How well do first-principles methods describe Ce3B2N4 (Immm)?

Density. Calculations give 7.16 g/cm³ with DFT-PBE and 7.1 g/cm³ with DFT-r2SCAN. In the lab it is 6.86 g/cm³ (orthorhombic, single crystal, calculated from X-ray cell).

Volume. Calculations give 12.95 Å³/atom with DFT-r2SCAN and 12.84 Å³/atom with DFT-PBE. Experiment gives 13.40 Å³/atom (diffraction).